Computed values

Compound; Symmetry; System; Theory; Magnetic moment [μB/atom]; measured
hexagonal Gd₂O₃; P-3m1; +2.25% shear deformation between [1-100] and [0001]; PBEsol+SOC; 2.8; -
B20 MnSi; -; biaxial ε∥ = +0.75%, (001) plane; v2-sregTM; 0.5; unstrained MnSi (cubic B20, P213): saturation moment per atom 0.2 μB (single crystal, SQUID magnetometry)